At the r2SCAN+rVV10 level, Hf₆TaIn₃C₆Bi₂ (P3̄m1) shows a mean atomic volume of 17 Å³ per atom.
At the r2SCAN, against HSE06's band edges level, an interstitial hydrogen atom in SnCaTe₂ (P4/mmm) shows a donor depth below E_c of 0.38 eV, a deepest defect level measured from the nearest band edge of 0.17 eV, an acceptor ionization energy ΔE_A from the valence band edge of 0.17 eV and an E_f(H_i⁺, E_F = E_VBM) of 1.75 eV.
At the a learned potential, on a structure that the potential relaxed and DFT didn't level, ZnIr₂B₂ (Cmmm) shows a volume of the MLFF-optimized structure without DFT optimization of 11.00 Å³ per atom, a MLFF formation energy E_form of the MLFF-optimised structure without DFT re-optimisation of 0.008 eV atom⁻¹ and a machine-learned force field energy above the hull of competing phases (MLFF-optimised geometry, not optimised by DFT) of 320 meV atom⁻¹. Measurements on ZnIr2B2 (I4/mmm) find a volume of 11.08 Å³/atom (diffraction).
According to r2SCAN+U+rVV10, Co₂Ni₃BaO₁₀ (C2/m) has a ρ of 4.72 g/cm^3 and an energy relative to competing phases of 49 meV atom⁻¹.
At the r²SCAN level, Zr₄O (R3̄) shows a shear modulus of 60 GPa and a Young's modulus (Y) of 157 GPa.
According to r²SCAN, the Sn₃ScAg₄Te₈ (011̄2) surface (R3̄m) has a γ_surf of 0.3 J/m^2.
At the DD-RSH-CAM with spin-orbit coupling level, As2S9 (R32) shows a calculated band gap of 4.6 eV.
At the HSE06+D3 level, UPbO₄ (Pbcm) shows a calculated smallest valence-to-conduction band separation at the same k-point of 3.17 eV, a calculated E_gap with SO coupling of 2.81 eV, a ρ of 9.52 g/cm^3 and an energy relative to competing phases of -64 meV atom⁻¹.
According to r²SCAN, the (100) surface of Mg5PtV12O36 (C2/m) has an ionization potential of 5.3 eV.
According to r²SCAN, the SnCu₅NiGe (100) surface (Pm) (remark: on the CuGe side of (100), nearest to Ni) has a DFT-r2SCAN reaction barrier for H₂ dissociation starting from the free molecule and clean surface of 0.22 eV.
At the r2SCAN+rVV10 level, Au₂Pt (P3̄m1) (face: (0 0 1)) shows a Wulff-shape surface energy Σγ_hkl A_hkl/ΣA_hkl of 1.54 J/m^2, a flatness of the crystal's equilibrium form of 1.06, an elongation of the equilibrium morphology of 1, an equilibrium crystal shape (ECS) sphericity Ψ of 0.94, an E_form (5 nm NP) of 0.212 eV atom⁻¹ and a {0001} Wulff area fraction of 18 %.
At the r²SCAN level, the FeMnSi (101) surface (Pnma) shows a γ_surf of 2.0 J/m^2.
According to QSGW with the vertex, BiBa₂SbO₆ (C2/m) has a QP energy gap at the vertex-corrected QSGW level of 3.79 eV and a vertex-corrected QSGW direct band gap of 4.88 eV.
At the the study of adsorption in HSE06 (starting from r2SCAN+rVV10's structures) level, the MoAg₂O₄ (010) surface (Pnma) (slab: large) shows an adsorption energy E_ads of H₂O calculated with the HSE06 hybrid functional of -0.52 eV.
At the r²SCAN level, the CuBaSb (101̄2) surface (P6₃/mmc) shows an E_vac − E_F of 3.0 eV.
According to r²SCAN, the Al₉Ir₃Sc₂ (001) surface (Cmcm) has a γ_surf of 1.9 J/m^2.
According to RPBE, the Al₄NiErGe₂ (101̄4) surface (R3̄m) (slab: large) (remark: relaxed again to a volume 9% larger than its try's) has an energy of chlorine adsorption with the revised Perdew–Burke–Ernzerhof (RPBE) functional of -1.42 eV, an adsorption energy of OH calculated with the RPBE functional of -0.93 eV and a RPBE-calculated ΔE_ads(Cl) − ΔE_ads(OH) of -0.50 eV.
According to r²SCAN, W₃Ti (Fm3̄m) has a mean formation energy of a set of vacancies of 3.45 eV.
According to HSE06, GaPrO₃ (Pnma) (remark: 4f levels left out) has a calculated band gap of 5.5 eV.
According to r2SCAN+rVV10, W₈Sn₂Se₁₃S₁₆ (P1̄) has an E_f of -0.6 eV atom⁻¹.
At the r²SCAN level, Zn₄HfSc (F4̄3m) shows a ρ of 8.22 g/cm^3, an energy relative to competing phases of 41 meV atom⁻¹, a cohesive energy of the solid of 3.02 eV atom⁻¹ and a D(E_F) of 0.50 per eV per atom.
According to DD-r2SCANH, ScNa₃F₆ (P2₁/c) has a DD-r2SCANH minimum direct gap minus fundamental gap of 0.00 eV.
According to r2SCAN+rVV10, Be₂Au₄O₈H₃F₃ (P2₁/m) has a shear modulus of 33 GPa and a Young's modulus (Y) of 89 GPa.
At the PBEsol level, Zr₂O₃ (P4̄m2) shows a mean atomic volume of 11 Å³ per atom.
According to r2SCANh, Tl4Sr8PdUNb10O40 (P4/m) has a calculated E_gap with SO coupling of 2.10 eV, a ρ of 6.08 g/cm^3 and an energy relative to competing phases of 37 meV atom⁻¹.
According to r²SCAN, Sc5Mg12Al (P31m) has a ρ of 2.20 g/cm^3, an energy relative to competing phases of 52 meV atom⁻¹, a cohesive energy of the solid of 2.50 eV atom⁻¹ and a D(E_F) of 0.57 per eV per atom.
At the r²SCAN level, the L10 IrTa (201) surface shows a γ_surf of 3.0 J/m^2.
According to LDA, the Na₃SbS₄ (101̄) surface (C2) has a γ_surf of 0.3 J/m^2.
According to r²SCAN, SnCoMn (P4/nmm) (remark: the magnetic order is undecided) has a magnetic moment per atom of 1.6 μB/atom. Experiment gives SnCoMn (Ni2In type, P63/mmc) a saturation moment per atom of 0.7 μB.
According to r2SCAN+rVV10, ordered AlGe₀.₅Si₀.₅SbO₆ (Cmm2) has a mean atomic volume of 10 Å³ per atom.
At the PBEsol level, the AlHfAu₂ (110) surface (Fm3̄m) shows a γ_surf of 1.5 J/m^2.
According to r²SCAN, Tb₂BaO₄ (Pnma) has a shear modulus of 62 GPa and a Young's modulus (Y) of 161 GPa.